Relaxed structures from a DFT study of Fe on Y's site in Y2O3 (Ia-3)

They can include metastable forms and reference structures, such as a clean host or a free molecule. Learned potentials proposed many of the starting structures, and made any amorphous part.

A periodic cell (FeO96Y63, charge +1, atomic moments summing to 3.9 μB), relaxed in r2SCAN:
160
Lattice="-10.6087 -10.6087 0 -10.6087 0 -10.6087 0 -10.6087 -10.6087" pbc="T T T"
O -11.893 -11.824 -20.423
O -14.849 -14.397 -19.86
O -17.301 -16.971 -19.731
Y -13.587 -15.891 -18.574
Y -12.859 -10.585 -18.589
Y -15.906 -13.251 -18.231
Y -10.594 -7.962 -18.222
O -17.282 -14.869 -17.411
O -11.639 -12.09 -17.366
O -14.51 -11.642 -17.427
O -9.225 -9.579 -17.398
O -16.961 -19.728 -17.311
O -14.853 -17.401 -17.303
O -19.713 -17.294 -16.951
O -14.413 -14.532 -16.973
O -12.104 -9.239 -16.966
Y -13.252 -18.223 -15.915
Y -15.899 -15.914 -15.918
Y -18.561 -13.604 -15.914
Y -13.251 -12.918 -15.939
Y -10.599 -10.613 -15.909
Y -7.948 -8.302 -15.902
O -14.392 -19.856 -14.856
O -17.384 -17.301 -14.866
O -12.107 -14.548 -14.873
O -9.119 -11.994 -14.864
O -14.424 -9.234 -14.863
O -14.857 -12.112 -14.55
O -11.634 -17.443 -14.512
O -16.952 -14.428 -14.541
O -9.566 -9.119 -14.535
O -11.654 -6.799 -14.532
O -14.522 -16.968 -14.425
O -19.839 -14.865 -14.414
O -9.239 -14.882 -14.414
O -11.984 -11.662 -14.443
O -6.668 -9.566 -14.413
Y -15.886 -18.572 -13.593
Y -10.613 -13.269 -13.602
Y -18.214 -15.917 -13.265
Y -12.912 -15.934 -13.263
Y -13.599 -10.616 -13.264
Y -8.302 -10.609 -13.258
Y -12.917 -5.314 -13.264
Y -2.985 -10.658 -13.24
Y -10.642 -18.622 -12.853
Y -15.906 -13.267 -12.929
Y -5.325 -13.268 -12.91
Y -10.604 -7.95 -12.91
O -9.243 -17.067 -12.107
O -14.533 -14.882 -12.109
O -17.303 -11.641 -12.118
O -6.685 -11.649 -12.098
O -11.985 -9.563 -12.106
O -9.227 -6.332 -12.087
O -11.645 -14.454 -11.991
O -20.231 -12.079 -11.99
O -9.571 -12.104 -11.988
O -14.868 -9.127 -11.982
O -4.173 -9.123 -11.984
O -6.34 -6.81 -11.98
O -11.656 -3.823 -11.995
O -11.849 -20.444 -11.867
O -12.109 -17.362 -11.653
O -17.414 -14.521 -11.656
O -6.808 -14.549 -11.65
O -14.427 -11.995 -11.654
O -3.829 -11.993 -11.64
O -9.112 -9.225 -11.649
O -12.091 -6.673 -11.635
Y -18.591 -12.88 -10.676
Y -13.247 -2.976 -10.657
Y -7.971 -18.242 -10.561
Y -10.614 -15.931 -10.606
Y -13.258 -13.613 -10.618
Y -7.963 -12.916 -10.608
Y -15.906 -10.616 -10.61
Y -10.609 -10.609 -10.608
Y -5.312 -10.602 -10.607
Y -13.254 -8.301 -10.609
Y -7.96 -7.604 -10.6
Y -10.604 -5.287 -10.611
Y -5.305 -5.305 -10.609
Y -2.627 -8.339 -10.54
O -9.126 -14.544 -9.582
O -12.106 -11.992 -9.568
O -17.388 -9.224 -9.577
O -6.791 -9.223 -9.563
O -14.41 -6.669 -9.567
O -3.804 -6.697 -9.561
O -9.108 -3.857 -9.564
O -9.367 -0.777 -9.349
O -9.561 -17.395 -9.221
O -14.878 -14.409 -9.237
O -17.043 -12.095 -9.234
O -6.349 -12.09 -9.235
O -11.646 -9.114 -9.229
O -0.989 -9.136 -9.225
O -9.572 -6.764 -9.226
O -11.99 -14.886 -9.13
O -9.233 -11.655 -9.112
O -14.532 -9.569 -9.119
O -3.916 -9.577 -9.098
O -6.685 -6.336 -9.109
O -11.975 -4.151 -9.11
Y -10.574 -2.596 -8.365
Y -10.613 -13.267 -8.306
Y -15.892 -7.95 -8.307
Y -5.312 -7.951 -8.288
Y -8.3 -15.904 -7.953
Y -18.233 -10.559 -7.978
Y -12.915 -10.608 -7.959
Y -7.619 -10.602 -7.954
Y -8.306 -5.284 -7.955
Y -3.003 -5.302 -7.952
Y -10.605 -7.949 -7.615
Y -5.331 -2.645 -7.625
O -14.549 -11.651 -6.804
O -9.234 -9.556 -6.775
O -1.379 -6.352 -6.801
O -11.979 -6.336 -6.804
O -6.695 -4.25 -6.792
O -9.563 -14.418 -6.685
O -11.652 -12.098 -6.682
O -6.361 -9.106 -6.667
O -4.266 -6.79 -6.676
O -9.583 -3.775 -6.706
O -6.794 -11.984 -6.354
O -12.098 -9.224 -6.353
O -3.833 -3.917 -6.351
O -6.826 -1.362 -6.362
O -9.111 -6.67 -6.345
Y -13.269 -12.916 -5.315
Y -10.618 -10.604 -5.308
Y -5.304 -10.609 -5.304
Y -7.967 -8.3 -5.279
Y -2.657 -7.614 -5.302
Y -10.609 -5.305 -5.304
Y -5.319 -5.304 -5.3
Y 0 -5.304 -5.304
Y -7.966 -2.994 -5.302
Y -5.304 0 -5.304
O -1.505 -3.923 -4.265
O -9.114 -11.979 -4.25
O -6.805 -6.686 -4.245
O -9.578 -9.127 -3.852
O -6.365 -3.816 -3.914
O -4.256 -1.489 -3.906
O -11.992 -11.638 -3.819
O -6.707 -9.575 -3.79
O -3.936 -6.348 -3.805
Y -10.624 -13.256 -2.994
Y -5.312 -7.967 -2.986
Y -8.358 -10.631 -2.627
Y -7.631 -5.327 -2.643
O -3.916 -4.247 -1.486
O -6.369 -6.82 -1.357
O -9.323 -9.393 -0.796
Y -5.304 -5.304 0
Fe 0 -0.003 -0.002

A periodic cell (FeO96Y63, charge -3, atomic moments summing to 2.2 μB), relaxed in r2SCAN:
160
Lattice="-10.6087 -10.6087 0 -10.6087 0 -10.6087 0 -10.6087 -10.6087" pbc="T T T"
Fe -20.576 -20.571 -20.557
O -12.327 -12.152 -19.964
O -14.895 -14.446 -19.833
O -17.288 -16.949 -19.685
Y -13.599 -15.908 -18.564
Y -12.89 -10.604 -18.597
Y -10.49 -8.061 -18.308
Y -15.88 -13.247 -18.214
O -17.265 -14.846 -17.385
O -14.526 -11.635 -17.381
O -16.949 -19.685 -17.288
O -14.846 -17.385 -17.265
O -11.612 -12.096 -17.228
O -9.176 -9.601 -17.233
O -19.685 -17.288 -16.949
O -14.397 -14.52 -16.944
O -12.055 -9.229 -16.941
Y -13.247 -18.213 -15.88
Y -15.898 -15.898 -15.898
Y -10.603 -15.901 -15.905
Y -18.565 -13.599 -15.908
Y -13.24 -12.894 -15.908
Y -15.906 -10.603 -15.9
Y -10.598 -10.596 -15.883
Y -5.336 -10.609 -15.941
Y -7.947 -8.292 -15.889
O -14.447 -19.833 -14.895
O -12.094 -14.521 -14.86
O -14.407 -9.23 -14.874
O -17.385 -17.264 -14.846
O -9.1 -11.99 -14.827
O -11.635 -17.38 -14.526
O -16.944 -14.397 -14.52
O -14.859 -12.094 -14.522
O -9.549 -9.104 -14.474
O -11.646 -6.811 -14.536
O -14.52 -16.944 -14.397
O -19.833 -14.896 -14.447
O -9.23 -14.874 -14.407
O -11.98 -11.652 -14.379
O -6.68 -9.561 -14.408
Y -15.908 -18.564 -13.6
Y -10.598 -13.256 -13.595
Y -13.595 -10.598 -13.256
Y -3.006 -10.601 -13.271
Y -12.926 -5.311 -13.274
Y -18.214 -15.88 -13.248
Y -12.894 -15.907 -13.24
Y -8.291 -10.602 -13.245
Y -10.605 -18.597 -12.889
Y -5.312 -13.274 -12.925
Y -15.907 -13.239 -12.894
Y -10.599 -7.945 -12.905
O -12.156 -19.962 -12.33
O -19.962 -12.331 -12.155
O -9.229 -16.94 -12.055
O -14.522 -14.86 -12.094
O -6.683 -11.658 -12.097
O -17.228 -11.612 -12.097
O -11.968 -9.56 -12.092
O -9.215 -6.344 -12.103
O -11.652 -14.378 -11.98
O -9.561 -12.092 -11.968
O -14.827 -9.1 -11.99
O -4.341 -9.14 -11.985
O -6.345 -6.784 -11.982
O -11.674 -3.827 -12.009
O -14.378 -11.98 -11.652
O -3.827 -12.009 -11.674
O -12.096 -6.682 -11.658
O -12.097 -17.228 -11.612
O -17.38 -14.526 -11.635
O -6.811 -14.536 -11.645
O -9.103 -9.223 -11.626
Y -2.607 -8.333 -10.653
Y -15.901 -15.906 -10.603
Y -10.596 -15.883 -10.599
Y -13.256 -13.595 -10.598
Y -18.596 -12.89 -10.605
Y -7.945 -12.905 -10.598
Y -15.883 -10.599 -10.596
Y -10.598 -10.598 -10.598
Y -5.284 -10.621 -10.605
Y -13.245 -8.291 -10.601
Y -7.944 -7.6 -10.601
Y -15.941 -5.336 -10.609
Y -10.605 -5.283 -10.621
Y -13.271 -3.005 -10.601
Y -8.061 -18.309 -10.491
O -12.092 -11.968 -9.56
O -17.235 -9.177 -9.6
O -6.799 -9.231 -9.562
O -14.407 -6.68 -9.561
O -3.813 -6.683 -9.577
O -9.117 -3.939 -9.569
O -9.104 -14.475 -9.549
O -1.101 -9.089 -9.251
O -9.6 -17.235 -9.177
O -14.874 -14.407 -9.23
O -16.94 -12.055 -9.229
O -6.345 -12.103 -9.215
O -11.626 -9.103 -9.222
O -9.563 -6.798 -9.231
O -11.99 -14.827 -9.1
O -9.223 -11.626 -9.103
O -3.939 -9.569 -9.118
O -14.475 -9.549 -9.104
O -6.682 -6.34 -9.111
O -11.985 -4.338 -9.14
O -9.247 -1.101 -9.092
Y -10.602 -13.245 -8.291
Y -5.287 -7.957 -8.316
Y -15.89 -7.947 -8.292
Y -10.651 -2.606 -8.334
Y -18.308 -10.491 -8.06
Y -8.316 -5.287 -7.957
Y -2.983 -5.318 -7.965
Y -8.292 -15.89 -7.948
Y -12.905 -10.598 -7.945
Y -7.6 -10.6 -7.944
Y -10.6 -7.944 -7.6
Y -5.336 -2.622 -7.622
O -14.536 -11.646 -6.81
O -9.231 -9.563 -6.798
O -11.982 -6.345 -6.784
O -1.374 -6.347 -6.812
O -6.692 -4.258 -6.803
O -9.562 -14.408 -6.68
O -11.659 -12.097 -6.682
O -6.341 -9.111 -6.681
O -4.258 -6.803 -6.692
O -9.577 -3.813 -6.683
O -3.829 -3.93 -6.359
O -6.784 -11.982 -6.345
O -12.103 -9.215 -6.344
O -9.111 -6.682 -6.34
O -6.812 -1.374 -6.347
Y -10.609 -15.941 -5.336
Y -13.274 -12.925 -5.311
Y -10.621 -10.605 -5.283
Y -7.958 -8.316 -5.286
Y -2.622 -7.622 -5.336
Y -5.312 -5.312 -5.312
Y -7.964 -2.983 -5.317
O -9.14 -11.985 -4.34
O -6.803 -6.692 -4.258
O -1.517 -3.959 -4.295
O -4.295 -1.517 -3.959
O -9.569 -9.118 -3.939
O -6.359 -3.829 -3.93
O -12.01 -11.674 -3.826
O -6.683 -9.577 -3.812
O -3.93 -6.359 -3.829
Y -10.601 -13.271 -3.006
Y -5.317 -7.964 -2.982
Y -8.334 -10.652 -2.605
Y -7.622 -5.336 -2.621
O -3.959 -4.295 -1.516
O -6.348 -6.812 -1.373
O -9.09 -9.248 -1.101

A periodic cell (FeO96Y63, charge -2, atomic moments summing to 3.1 μB), relaxed in r2SCAN:
160
Lattice="-10.6087 -10.6087 0 -10.6087 0 -10.6087 0 -10.6087 -10.6087" pbc="T T T"
Fe -20.593 -20.716 -20.666
O -12.306 -12.142 -19.978
O -14.889 -14.443 -19.836
O -17.283 -16.951 -19.701
Y -13.599 -15.911 -18.565
Y -12.902 -10.616 -18.596
Y -10.545 -8.023 -18.279
Y -15.886 -13.251 -18.216
O -17.272 -14.857 -17.392
O -14.532 -11.639 -17.379
O -16.952 -19.7 -17.295
O -14.854 -17.392 -17.271
O -9.199 -9.583 -17.317
O -11.619 -12.1 -17.236
O -19.7 -17.293 -16.961
O -14.401 -14.525 -16.947
O -12.065 -9.227 -16.948
Y -13.251 -18.216 -15.885
Y -15.899 -15.9 -15.899
Y -10.607 -15.9 -15.91
Y -18.566 -13.6 -15.909
Y -13.247 -12.898 -15.907
Y -15.915 -10.609 -15.898
Y -10.6 -10.6 -15.899
Y -7.951 -8.295 -15.901
O -14.444 -19.837 -14.893
O -17.395 -17.274 -14.858
O -12.096 -14.522 -14.859
O -14.413 -9.231 -14.871
O -9.102 -11.987 -14.845
O -11.641 -17.38 -14.529
O -16.947 -14.401 -14.523
O -14.861 -12.096 -14.519
O -9.551 -9.107 -14.502
O -11.646 -6.81 -14.541
O -14.526 -16.949 -14.4
O -19.835 -14.892 -14.445
O -9.228 -14.87 -14.414
O -11.978 -11.646 -14.391
O -6.683 -9.565 -14.418
Y -15.911 -18.569 -13.6
Y -10.6 -13.255 -13.599
Y -18.215 -15.888 -13.252
Y -13.595 -10.601 -13.256
Y -8.292 -10.605 -13.252
Y -2.999 -10.603 -13.267
Y -12.921 -5.311 -13.273
Y -12.9 -15.907 -13.244
Y -10.625 -18.582 -12.9
Y -5.308 -13.269 -12.926
Y -15.91 -13.242 -12.897
Y -10.598 -7.949 -12.912
O -12.139 -19.978 -12.313
O -9.216 -16.947 -12.07
O -14.524 -14.858 -12.097
O -19.982 -12.304 -12.126
O -6.684 -11.659 -12.1
O -17.243 -11.611 -12.091
O -11.971 -9.562 -12.094
O -9.217 -6.347 -12.105
O -11.644 -14.392 -11.98
O -9.56 -12.095 -11.974
O -14.839 -9.103 -11.986
O -4.33 -9.137 -11.984
O -6.347 -6.785 -11.987
O -11.669 -3.828 -12.006
O -3.826 -12.007 -11.673
O -12.094 -6.685 -11.66
O -12.095 -17.238 -11.615
O -17.385 -14.527 -11.635
O -6.805 -14.539 -11.649
O -14.388 -11.981 -11.647
O -9.104 -9.225 -11.638
Y -15.898 -15.915 -10.608
Y -10.594 -15.896 -10.604
Y -13.252 -13.599 -10.601
Y -18.59 -12.907 -10.613
Y -7.946 -12.911 -10.602
Y -15.886 -10.602 -10.599
Y -10.597 -10.601 -10.601
Y -5.288 -10.62 -10.606
Y -13.243 -8.294 -10.604
Y -2.603 -8.348 -10.647
Y -7.945 -7.604 -10.603
Y -15.921 -5.319 -10.612
Y -10.604 -5.289 -10.62
Y -13.265 -2.999 -10.604
Y -7.988 -18.25 -10.546
O -9.103 -14.502 -9.552
O -12.091 -11.975 -9.562
O -17.283 -9.19 -9.587
O -6.799 -9.232 -9.561
O -14.408 -6.682 -9.564
O -3.805 -6.69 -9.577
O -9.122 -3.925 -9.562
O -9.569 -17.319 -9.211
O -14.869 -14.413 -9.232
O -16.953 -12.064 -9.225
O -6.347 -12.106 -9.219
O -11.629 -9.108 -9.223
O -1.06 -9.12 -9.247
O -9.56 -6.797 -9.23
O -11.983 -14.845 -9.105
O -9.223 -11.637 -9.107
O -14.489 -9.553 -9.105
O -3.932 -9.571 -9.12
O -6.678 -6.341 -9.113
O -11.984 -4.334 -9.136
O -9.271 -1.051 -9.084
Y -10.601 -13.251 -8.293
Y -5.288 -7.961 -8.315
Y -15.885 -7.948 -8.294
Y -10.664 -2.622 -8.33
Y -18.248 -10.533 -8.018
Y -8.313 -5.291 -7.958
Y -2.985 -5.319 -7.967
Y -8.291 -15.899 -7.949
Y -12.903 -10.602 -7.947
Y -7.603 -10.603 -7.945
Y -10.6 -7.947 -7.601
Y -5.32 -2.636 -7.622
O -14.535 -11.65 -6.811
O -9.23 -9.564 -6.791
O -1.365 -6.362 -6.822
O -11.984 -6.347 -6.785
O -6.688 -4.257 -6.804
O -9.561 -14.416 -6.683
O -11.652 -12.098 -6.682
O -6.342 -9.112 -6.676
O -4.255 -6.804 -6.691
O -9.575 -3.809 -6.685
O -3.822 -3.933 -6.36
O -6.814 -1.368 -6.362
O -6.787 -11.987 -6.347
O -12.101 -9.219 -6.343
O -9.111 -6.681 -6.338
Y -10.608 -15.933 -5.327
Y -13.267 -12.926 -5.31
Y -10.618 -10.605 -5.282
Y -7.958 -8.316 -5.284
Y -2.631 -7.623 -5.327
Y -5.308 -5.312 -5.314
Y -7.963 -2.987 -5.317
Y -5.321 -0.003 -5.321
O -9.128 -11.979 -4.317
O -6.798 -6.691 -4.257
O -1.51 -3.956 -4.291
O -4.289 -1.515 -3.958
O -9.565 -9.12 -3.915
O -6.356 -3.824 -3.935
O -12.003 -11.675 -3.825
O -6.691 -9.577 -3.796
O -3.928 -6.359 -3.827
Y -10.601 -13.268 -2.997
Y -5.31 -7.965 -2.99
Y -8.349 -10.646 -2.597
Y -7.617 -5.321 -2.639
O -3.952 -4.291 -1.517
O -6.353 -6.816 -1.369
O -9.148 -9.232 -1.02

A periodic cell (FeO96Y63, atomic moments summing to 4.9 μB), relaxed in r2SCAN:
160
Lattice="-10.6087 -10.6087 0 -10.6087 0 -10.6087 0 -10.6087 -10.6087" pbc="T T T"
O -12.006 -11.926 -20.302
O -14.86 -14.407 -19.847
O -17.295 -16.96 -19.722
Y -13.598 -15.901 -18.571
Y -12.86 -10.629 -18.616
Y -15.908 -13.256 -18.223
Y -10.589 -7.978 -18.245
O -17.291 -14.864 -17.401
O -14.52 -11.648 -17.423
O -9.227 -9.567 -17.388
O -16.96 -19.722 -17.295
O -14.864 -17.401 -17.292
O -11.644 -12.102 -17.325
O -19.722 -17.295 -16.959
O -14.42 -14.534 -16.96
O -12.1 -9.234 -16.997
Y -13.256 -18.223 -15.908
Y -15.912 -15.913 -15.913
Y -18.57 -13.598 -15.901
Y -13.26 -12.912 -15.929
Y -10.614 -10.61 -15.914
Y -7.952 -8.297 -15.908
O -14.406 -19.847 -14.86
O -17.401 -17.292 -14.864
O -12.106 -14.54 -14.873
O -9.12 -11.986 -14.871
O -14.417 -9.233 -14.871
O -11.648 -17.424 -14.52
O -16.96 -14.421 -14.534
O -14.873 -12.107 -14.54
O -9.569 -9.118 -14.534
O -11.65 -6.801 -14.539
O -14.533 -16.961 -14.421
O -19.847 -14.861 -14.406
O -9.233 -14.872 -14.417
O -11.993 -11.654 -14.431
O -6.678 -9.567 -14.416
Y -15.9 -18.571 -13.598
Y -10.613 -13.263 -13.61
Y -18.223 -15.908 -13.256
Y -12.912 -15.929 -13.26
Y -13.61 -10.614 -13.262
Y -8.303 -10.608 -13.261
Y -12.92 -5.309 -13.265
Y -2.971 -10.627 -13.239
Y -10.629 -18.617 -12.86
Y -15.928 -13.26 -12.912
Y -5.309 -13.265 -12.92
Y -10.609 -7.956 -12.914
O -9.234 -16.999 -12.1
O -14.54 -14.874 -12.107
O -17.325 -11.645 -12.102
O -6.682 -11.648 -12.1
O -11.989 -9.569 -12.103
O -9.231 -6.346 -12.096
O -11.924 -20.304 -12.005
O -11.653 -14.431 -11.994
O -9.569 -12.103 -11.989
O -14.871 -9.121 -11.986
O -4.219 -9.117 -11.983
O -6.346 -6.8 -11.984
O -11.651 -3.829 -11.99
O -20.301 -12.007 -11.927
O -6.801 -14.54 -11.65
O -14.431 -11.994 -11.653
O -3.829 -11.99 -11.651
O -12.102 -17.326 -11.645
O -17.423 -14.52 -11.648
O -9.114 -9.228 -11.648
O -12.099 -6.683 -11.648
Y -7.978 -18.246 -10.59
Y -10.61 -15.915 -10.614
Y -13.262 -13.611 -10.613
Y -18.617 -12.86 -10.629
Y -7.956 -12.915 -10.609
Y -15.915 -10.615 -10.609
Y -10.608 -10.609 -10.609
Y -5.302 -10.603 -10.608
Fe 0 -10.607 -10.607
Y -2.6 -8.358 -10.589
Y -13.261 -8.303 -10.608
Y -7.955 -7.607 -10.604
Y -10.607 -5.302 -10.603
Y -5.304 -5.304 -10.609
Y -13.239 -2.972 -10.627
O -9.118 -14.535 -9.569
O -12.103 -11.99 -9.569
O -17.388 -9.228 -9.567
O -6.786 -9.224 -9.564
O -14.416 -6.678 -9.567
O -3.793 -6.697 -9.569
O -9.115 -3.891 -9.572
O -0.915 -9.211 -9.291
O -9.567 -17.389 -9.227
O -14.871 -14.418 -9.233
O -16.998 -12.101 -9.234
O -6.346 -12.096 -9.231
O -11.648 -9.115 -9.228
O -9.564 -6.786 -9.224
O -9.292 -0.914 -9.212
O -11.986 -14.872 -9.121
O -9.228 -11.649 -9.114
O -14.534 -9.57 -9.118
O -3.891 -9.573 -9.115
O -6.677 -6.344 -9.11
O -11.983 -4.22 -9.117
Y -10.589 -2.601 -8.358
Y -10.608 -13.261 -8.303
Y -15.908 -7.953 -8.297
Y -5.288 -7.958 -8.305
Y -8.297 -15.908 -7.952
Y -18.245 -10.59 -7.978
Y -12.914 -10.609 -7.956
Y -7.606 -10.604 -7.955
Y -8.305 -5.288 -7.957
Y -2.994 -5.31 -7.961
Y -10.604 -7.955 -7.607
Y -5.317 -2.646 -7.62
O -14.539 -11.651 -6.801
O -9.223 -9.564 -6.787
O -1.37 -6.357 -6.811
O -11.984 -6.346 -6.8
O -6.683 -4.257 -6.796
O -9.567 -14.417 -6.678
O -11.648 -12.1 -6.683
O -6.344 -9.111 -6.677
O -4.257 -6.797 -6.683
O -9.569 -3.793 -6.697
O -3.816 -3.926 -6.353
O -6.811 -1.37 -6.357
O -6.799 -11.984 -6.346
O -12.096 -9.231 -6.346
O -9.11 -6.677 -6.344
Y -13.265 -12.92 -5.31
Y -10.603 -10.608 -5.303
Y -5.304 -10.609 -5.304
Y -7.957 -8.305 -5.288
Y -2.647 -7.62 -5.317
Y -10.608 -5.304 -5.304
Y -5.304 -5.304 -5.304
Y 0.001 -5.305 -5.304
Y -7.961 -2.994 -5.309
Y -5.304 0 -5.304
O -6.796 -6.684 -4.257
O -1.495 -3.923 -4.258
O -9.117 -11.983 -4.221
O -9.572 -9.116 -3.892
O -6.353 -3.816 -3.925
O -4.257 -1.495 -3.922
O -11.989 -11.651 -3.829
O -6.697 -9.569 -3.794
O -3.926 -6.354 -3.816
Y -10.626 -13.24 -2.972
Y -5.309 -7.962 -2.994
Y -8.357 -10.59 -2.601
Y -7.619 -5.317 -2.646
O -3.922 -4.258 -1.496
O -6.357 -6.811 -1.37
O -9.211 -9.292 -0.915
Y -5.304 -5.305 0

A periodic cell (FeO96Y63, charge +2, atomic moments summing to 2.9 μB), relaxed in r2SCAN:
160
Lattice="-10.6087 -10.6087 0 -10.6087 0 -10.6087 0 -10.6087 -10.6087" pbc="T T T"
O -11.877 -11.843 -20.446
O -14.851 -14.395 -19.856
O -17.311 -16.968 -19.732
Y -13.6 -15.892 -18.564
Y -12.867 -10.639 -18.592
Y -15.918 -13.258 -18.227
Y -10.553 -7.963 -18.231
O -17.297 -14.863 -17.403
O -11.648 -12.103 -17.363
O -14.51 -11.643 -17.437
O -9.228 -9.578 -17.396
O -16.967 -19.732 -17.311
O -14.863 -17.402 -17.298
O -12.108 -9.234 -17.059
O -19.732 -17.311 -16.968
O -14.428 -14.53 -16.963
Y -13.258 -18.225 -15.918
Y -15.918 -15.918 -15.918
Y -18.563 -13.601 -15.894
Y -13.264 -12.922 -15.927
Y -10.608 -10.611 -15.908
Y -7.947 -8.3 -15.896
O -14.395 -19.855 -14.852
O -17.402 -17.298 -14.863
O -12.113 -14.546 -14.874
O -9.13 -11.985 -14.877
O -14.415 -9.234 -14.879
O -11.643 -17.437 -14.51
O -16.962 -14.428 -14.53
O -14.873 -12.113 -14.547
O -9.574 -9.12 -14.541
O -11.652 -6.801 -14.544
O -14.53 -16.963 -14.43
O -19.855 -14.851 -14.395
O -9.235 -14.879 -14.414
O -11.994 -11.656 -14.448
O -6.673 -9.564 -14.415
Y -15.893 -18.563 -13.601
Y -10.612 -13.267 -13.611
Y -18.225 -15.918 -13.259
Y -12.922 -15.926 -13.265
Y -2.986 -10.663 -13.254
Y -13.61 -10.612 -13.268
Y -8.305 -10.609 -13.258
Y -12.916 -5.321 -13.27
Y -10.64 -18.591 -12.868
Y -15.925 -13.264 -12.923
Y -5.322 -13.27 -12.916
Y -10.608 -7.958 -12.913
O -9.234 -17.061 -12.108
O -14.546 -14.873 -12.114
O -17.362 -11.648 -12.104
O -6.676 -11.642 -12.096
O -11.991 -9.568 -12.106
O -9.232 -6.34 -12.087
O -11.656 -14.448 -11.994
O -9.569 -12.105 -11.991
O -14.876 -9.13 -11.985
O -4.157 -9.109 -11.982
O -6.338 -6.802 -11.983
O -11.64 -3.821 -11.989
O -11.845 -20.444 -11.878
O -20.439 -11.882 -11.848
O -6.802 -14.544 -11.652
O -14.447 -11.993 -11.656
O -12.103 -17.363 -11.649
O -17.436 -14.51 -11.643
O -3.822 -11.988 -11.639
O -9.111 -9.226 -11.649
O -12.096 -6.676 -11.642
Y -13.254 -2.985 -10.664
Y -7.962 -18.231 -10.552
Y -10.612 -15.908 -10.607
Y -13.267 -13.61 -10.612
Y -18.591 -12.867 -10.641
Y -7.959 -12.912 -10.608
Y -15.908 -10.608 -10.613
Y -10.608 -10.608 -10.608
Y -5.309 -10.608 -10.604
Y -13.258 -8.304 -10.609
Y -2.625 -8.348 -10.576
Y -7.95 -7.606 -10.605
Y -10.604 -5.308 -10.61
Y -5.304 -5.304 -10.609
O -9.12 -14.54 -9.575
O -12.106 -11.99 -9.569
O -17.395 -9.227 -9.577
O -6.77 -9.223 -9.561
O -14.414 -6.672 -9.564
O -3.781 -6.706 -9.574
O -9.113 -3.853 -9.568
O -0.779 -9.333 -9.368
O -9.371 -0.773 -9.338
O -9.577 -17.395 -9.228
O -14.879 -14.414 -9.235
O -17.06 -12.107 -9.235
O -6.34 -12.087 -9.232
O -11.648 -9.111 -9.226
O -9.561 -6.769 -9.223
O -11.985 -14.876 -9.13
O -9.226 -11.648 -9.111
O -14.54 -9.573 -9.12
O -3.855 -9.568 -9.113
O -6.671 -6.342 -9.104
O -11.982 -4.155 -9.109
Y -10.609 -13.258 -8.305
Y -5.292 -7.952 -8.295
Y -15.895 -7.946 -8.301
Y -10.576 -2.624 -8.348
Y -18.231 -10.552 -7.963
Y -12.912 -10.607 -7.959
Y -8.295 -5.29 -7.952
Y -2.991 -5.298 -7.958
Y -8.3 -15.896 -7.947
Y -7.607 -10.604 -7.95
Y -10.605 -7.949 -7.607
Y -5.324 -2.653 -7.616
O -14.544 -11.652 -6.802
O -9.223 -9.561 -6.769
O -1.361 -6.365 -6.822
O -11.982 -6.337 -6.803
O -6.687 -4.253 -6.788
O -9.564 -14.414 -6.673
O -11.643 -12.096 -6.676
O -6.344 -9.103 -6.671
O -4.254 -6.788 -6.687
O -9.574 -3.78 -6.706
O -3.814 -3.918 -6.354
O -6.822 -1.36 -6.366
O -6.802 -11.982 -6.338
O -12.087 -9.231 -6.341
O -9.104 -6.67 -6.343
Y -13.27 -12.915 -5.321
Y -10.61 -10.604 -5.309
Y -5.304 -10.608 -5.304
Y -7.952 -8.294 -5.29
Y -2.653 -7.616 -5.323
Y -10.609 -5.304 -5.304
Y -5.299 -5.299 -5.299
Y 0.001 -5.304 -5.304
Y -7.958 -2.99 -5.298
Y -5.304 0.001 -5.304
O -6.788 -6.686 -4.254
O -9.108 -11.982 -4.158
O -1.484 -3.905 -4.249
O -9.568 -9.113 -3.853
O -6.354 -3.814 -3.919
O -4.249 -1.483 -3.905
O -11.989 -11.639 -3.82
O -6.707 -9.573 -3.78
O -3.919 -6.353 -3.814
Y -10.663 -13.254 -2.986
Y -5.298 -7.958 -2.99
Y -7.616 -5.323 -2.654
Y -8.349 -10.577 -2.625
O -3.905 -4.248 -1.484
O -6.366 -6.821 -1.361
O -9.339 -9.372 -0.772
Y -5.304 -5.304 0
Fe 0 0 0
